trigonal RbGaAsH [P3m1] / WC / cell volume per atom: 22.5 Å3/atom
Cd2Hg2SeS2Te [Pm], +2% uniaxial strain along [010], other dimensions held / r2SCAN / frequency of the lowest Γ-point optical mode (negative values denote imaginary frequencies): 12.57 1/cm
monoclinic YNi₃ZnAl [P2/m] / PBEsol / B_0: 136 GPa
cubic RbNaO [F4̄3m] / PBEsol (remark: doubtful: the cell is unstable against strain in DFT) / C11: 70.10 GPa / C12: 14.87 GPa / C44: -16.89 GPa
orthorhombic ordered In₀.₄Ga₀.₆As₀.₂P₀.₈ [Imm2] / HSE06 (remark: doubtful: it includes the strain energy of another functional's geometry) / formation enthalpy: -0.41 eV per atom
orthorhombic BaLaPd₆Au₄ [Immm] / HSE06 / cell volume per atom: 20.1 Å3/atom
orthorhombic ordered GaAs₀.₅P₀.₅ [Cmmm] / r2SCAN / maximum zone-centre phonon frequency ω_max of the modelled cell: 386.4 1/cm / mixing energy relative to GaAs and GaP in the P42/mnm structure: 4.050 meV/atom
orthorhombic BaSrPdAg [Amm2] / PBEsol / B_0: 33 GPa
tetragonal BaHgBiH [P4/nmm] / r2SCAN / formation enthalpy: -0.53 eV per atom
orthorhombic TiTaWMo [Cmm2] / PBEsol / frequency of the lowest Γ-point optical mode (negative values denote imaginary frequencies): 83.77 1/cm / EPC constant λ: 0.647 / electron mean free path (EMFP) at 300 K: 4.587 nm
orthorhombic W₂RuNi [Pmm2], +2% uniaxial strain along [001], other dimensions held / PET-OMat-S (machine-learned potential) / strain-induced change in total energy: 6.872 meV/atom / σ (uniaxial, tension positive): 7.596 GPa
hexagonal Hf₃PtAl₃Si₂ [P6̄2m] / rVV10 / cell volume per atom: 17.0 Å3/atom
tetragonal SrAuSF [P4/nmm] / r2SCAN+SOC / formation enthalpy: -2.09 eV per atom
monoclinic ordered Ni₄Sn₀.₅Ge₀.₅ [C2/m], on the lattice of Pd8SnGe / PBEsol (remark: without LO-TO splitting) / highest-frequency Γ mode without LO–TO splitting: 198 1/cm
TiGeO4 [I-4m2] / optB88-vdW / cell volume per atom: 11.3 Å3/atom
rhombohedral Hf₂TiN₂ [R3̄m], +1.12% shear strain between [0001] and [1-100] / PET-OMAD-S (machine-learned potential) / strain-induced change in total energy: 0.617 meV/atom / shearing stress: 1.383 GPa
tetragonal AgIn₃Sb₂Te₂ [P4̄m2], +1% biaxial strain in the (001) plane / GAM (remark: without LO-TO splitting) / highest-frequency Γ mode without LO–TO splitting: 159 1/cm
rhombohedral ordered InSe₀.₇₅S₀.₂₅ [R3m], at 1 GPa / rVV10 (remark: without LO-TO splitting) / highest-frequency Γ mode without LO–TO splitting: 252 1/cm
cubic NaMgSb [F4̄3m] / WC / cell volume per atom: 27.8 Å3/atom [measured: NaMgSb (P4/nmm): volume = 27.57 Å³/atom (diffraction)]
rhombohedral BaHfS₃ [R3̄c] / SCAN+rVV10 / cell volume per atom: 24.2 Å3/atom
Na3GaP2O8 [C2/m] / PBEsol / frequency of the lowest Γ-point optical mode (negative values denote imaginary frequencies): 74.71 1/cm / mean clamped-ion dielectric constant: 2.797 / n_avg (long-wavelength limit, mean over directions): 1.672
trigonal AlIr₂Sn₂ [P3̄m1] / MACE-MPA-0 (machine-learned potential) (remark: without LO-TO splitting) / highest-frequency Γ mode without LO–TO splitting: 265 1/cm
monoclinic ordered CaHf₀.₅Zr₀.₅SbP [P2/m] / r2SCAN / calculated energy band gap: 0.00 eV
trigonal Sc₆O [P3̄1m] / HSE06 / cell volume per atom: 21.1 Å3/atom